{"formula": "K2CaSn2S4", "sg": "C2/m", "case": "biaxially strained by +1.2% in the (100) plane", "xc": "r²SCAN", "remark": "without LO-TO splitting", "maximum zone-center phonon frequency (no LO-TO splitting) [cm-1]": 316}
{"formula": "MgZn2SSe2", "sg": "I-4m2", "xc": "BEEF-vdW", "remark": "without LO-TO splitting", "maximum zone-center phonon frequency (no LO-TO splitting) [cm-1]": 323}
{"formula": "Cd3Hg3S4Te2", "sg": "P3m1", "xc": "PET-OMat-S (machine-learned potential)", "remark": "without LO-TO splitting", "maximum zone-center phonon frequency (no LO-TO splitting) [cm-1]": 262}
{"formula": "Sc3Zn2Sn", "sg": "P4/mmm", "xc": "PBEsol", "remark": "without LO-TO splitting", "maximum zone-center phonon frequency (no LO-TO splitting) [cm-1]": 223}
{"formula": "AuGaTe2", "sg": "I-42d", "case": "on the lattice of AgGaTe2", "xc": "PBEsol", "remark": "without LO-TO splitting", "maximum zone-center phonon frequency (no LO-TO splitting) [cm-1]": 193}
{"formula": "ordered Ga0.8Al0.2P0.2As0.8", "sg": "R3m", "xc": "HSE06", "remark": "without LO-TO splitting", "maximum zone-center phonon frequency (no LO-TO splitting) [cm-1]": 440}
{"formula": "SrCuBi", "sg": "P63/mmc", "xc": "r²SCAN", "remark": "without LO-TO splitting", "maximum zone-center phonon frequency (no LO-TO splitting) [cm-1]": 158}
{"formula": "rock-salt GaP", "sg": "Fm-3m", "xc": "PBEsol", "remark": "without LO-TO splitting", "maximum zone-center phonon frequency (no LO-TO splitting) [cm-1]": 161, "lab value": "GaP (F-43m): highest zone-centre phonon = 364.8 cm⁻¹ (far-infrared ellipsometry)"}
{"formula": "CrSbF6", "sg": "R-3", "xc": "HSE06", "remark": "doubtful: it relaxed to a cell whose proportions differ from the given one's by over 8%; without LO-TO splitting", "maximum zone-center phonon frequency (no LO-TO splitting) [cm-1]": 596}
{"formula": "Cs2SeI4", "sg": "I4/mmm", "case": "biaxially strained by -3% in the (001) plane", "xc": "r²SCAN", "remark": "without LO-TO splitting", "maximum zone-center phonon frequency (no LO-TO splitting) [cm-1]": 142}
{"formula": "ordered Zr0.5Ti0.5SiO4", "sg": "Immm", "xc": "r²SCAN", "remark": "without LO-TO splitting", "maximum zone-center phonon frequency (no LO-TO splitting) [cm-1]": 884}
{"formula": "Ruddlesden-Popper barium orthostannate", "sg": "I4/mmm", "case": "[001]–[100] shear strain: +3%", "xc": "PBEsol0", "remark": "without LO-TO splitting", "maximum zone-center phonon frequency (no LO-TO splitting) [cm-1]": 639}
{"formula": "LaPdCuZn", "sg": "R3m", "case": "-3.6% biaxial strain in (11-20), no Poisson relaxation", "xc": "PBEsol", "remark": "without LO-TO splitting", "maximum zone-center phonon frequency (no LO-TO splitting) [cm-1]": 235}
{"formula": "W2Se3Te", "sg": "P3m1", "case": "+3% biaxial strain in the (0001) plane", "xc": "optB88-vdW", "remark": "without LO-TO splitting", "maximum zone-center phonon frequency (no LO-TO splitting) [cm-1]": 276}
{"formula": "Y6Al2N", "sg": "Fm-3m", "xc": "SevenNet-l3i5 (machine-learned potential)", "remark": "without LO-TO splitting", "maximum zone-center phonon frequency (no LO-TO splitting) [cm-1]": 352}
{"formula": "Mg2HfZr7Zn2", "sg": "I4mm", "xc": "r²SCAN", "remark": "without LO-TO splitting", "maximum zone-center phonon frequency (no LO-TO splitting) [cm-1]": 236}
{"formula": "CsH2P", "sg": "Cm", "xc": "LDA", "remark": "without LO-TO splitting", "maximum zone-center phonon frequency (no LO-TO splitting) [cm-1]": 2239}
{"formula": "PbIn4P4Se", "sg": "R3m", "xc": "PET-OMat-S (machine-learned potential)", "remark": "without LO-TO splitting", "maximum zone-center phonon frequency (no LO-TO splitting) [cm-1]": 293}
{"formula": "gallium", "sg": "Cmcm", "xc": "HSE06", "remark": "without LO-TO splitting", "maximum zone-center phonon frequency (no LO-TO splitting) [cm-1]": 195, "lab value": "Ga (Cmce): highest zone-centre phonon = 246 cm⁻¹ (Raman scattering)"}
{"formula": "Mg2ZnPb3Se3Te3", "sg": "P31m", "xc": "PET-MAD-S 1.6 (machine-learned potential)", "remark": "without LO-TO splitting", "maximum zone-center phonon frequency (no LO-TO splitting) [cm-1]": 245}
{"formula": "ordered TlAl0.5Ga0.5S2", "sg": "I-42m", "xc": "HSE06", "remark": "without LO-TO splitting", "maximum zone-center phonon frequency (no LO-TO splitting) [cm-1]": 465}
{"formula": "ordered Sn0.1Si0.3Ge0.6", "sg": "Cm", "case": "[010]–[100] shear strain: +3.38%", "xc": "HSE06", "remark": "without LO-TO splitting", "maximum zone-center phonon frequency (no LO-TO splitting) [cm-1]": 406}
{"formula": "ordered GaAs0.25Sb0.75", "sg": "P3m1", "xc": "r²SCAN", "remark": "without LO-TO splitting", "maximum zone-center phonon frequency (no LO-TO splitting) [cm-1]": 250}
{"formula": "Ta2Se", "sg": "P4/nmm", "case": "+2.4% uniaxial strain along [100], other dimensions held", "xc": "HSE06+D3(BJ)", "remark": "without LO-TO splitting", "maximum zone-center phonon frequency (no LO-TO splitting) [cm-1]": 232}
{"formula": "cobalt pyroarsenate", "sg": "C2/m", "case": "pressure: 15 GPa", "xc": "PBEsol", "remark": "without LO-TO splitting", "maximum zone-center phonon frequency (no LO-TO splitting) [cm-1]": 1013}
{"formula": "AgBiF4", "sg": "I4_1/amd", "xc": "r2SCAN+D4", "remark": "without LO-TO splitting", "maximum zone-center phonon frequency (no LO-TO splitting) [cm-1]": 422}
{"formula": "GdSnAl3", "sg": "I4mm", "xc": "SevenNet-l3i5 (machine-learned potential)", "remark": "without LO-TO splitting", "maximum zone-center phonon frequency (no LO-TO splitting) [cm-1]": 326}
{"formula": "Cd3SnTe4", "sg": "I-42m", "case": "on the lattice of Zn3SnTe4", "xc": "r²SCAN", "remark": "without LO-TO splitting", "maximum zone-center phonon frequency (no LO-TO splitting) [cm-1]": 188}
{"formula": "ordered AlSI0.5Br0.5", "sg": "Cm", "case": "[010]–[100] shear strain: +2.4%", "xc": "rVV10", "remark": "without LO-TO splitting", "maximum zone-center phonon frequency (no LO-TO splitting) [cm-1]": 463}
{"formula": "NiAs-type AlP", "sg": "P63/mmc", "xc": "LDA", "remark": "without LO-TO splitting", "maximum zone-center phonon frequency (no LO-TO splitting) [cm-1]": 433}
{"formula": "ordered Cs1.5Rb0.5Te", "sg": "P-4m2", "case": "+1.5% biaxial strain in (001), no Poisson relaxation", "xc": "r2SCAN+D3(BJ)", "remark": "without LO-TO splitting", "maximum zone-center phonon frequency (no LO-TO splitting) [cm-1]": 78}
{"formula": "ordered AgGaS0.5Te1.5", "sg": "C2", "xc": "WC", "remark": "without LO-TO splitting", "maximum zone-center phonon frequency (no LO-TO splitting) [cm-1]": 310}